First-principles data

Within r²SCAN+rVV10, Sn2MnTe4 (C2/m) is found to have a net spin moment of 0.6 Bohr magnetons per atom.

θ-MnN (I4/mmm) was studied in PBEsol+DMFT, where its largest local d moment surviving at long times in the paramagnet equals 3.711 μB and its largest instantaneous d-electron local moment equals 3.889 μB.

Y2In2GaN5 (R-3m) was studied in r²SCAN, where its ΔHf equals -0.7 eV atom⁻¹.

Within GGA-PBEsol, Nb2CrMn (Fm-3m) (on the lattice of Nb2CrRu) is found to have a density of states N(E) averaged over approximately EF ± 0.2 eV of 0.825 states/eV per atom and a largest on-site spin moment of 0.002 μB.

Within HSE, Ag2MnGeS4 (I-4) is found to have a largest on-site spin moment of 4.459 μB.

Within GGA-PBEsol, KAl2NbO6 (C2/m) is found to have a volume per atom of 12 Å³ per atom.

Within MACE-MPA-0 (machine-learned potential), Ba3SiSe2S2O (Cm) is found to have a polycrystalline shear wave velocity of 1.910 km/s and an elastic Debye temperature θD of 204.9 K.

KCo2As2 (I4/mmm) was studied in r²SCAN, where its ΔHf equals -0.4 eV atom⁻¹.

Within mTASK, Hf3TiO8 (P-43m) is found to have a calculated band gap of 4.6 eV.

Experimentally, unstrained Ba2ScTaO6 (Fm-3m) has a band gap of 4.66 eV (powder, diffuse reflectance). Ba2ScTaO6 (I4/mmm) (on the lattice of Ba2YTaO6) was studied in HSE, where its calculated lowest direct bandgap equals 4.498 eV.

Sn2Si3 (Imm2) (at 1.5 GPa) was studied in HISS (remark: doubtful), where its calculated band gap equals 0.3 eV.

Within HSE, D03 Fe3Ge (+2.4% axial strain along [111] at fixed cross-section) is found to have a calculated band gap of 0.0 eV.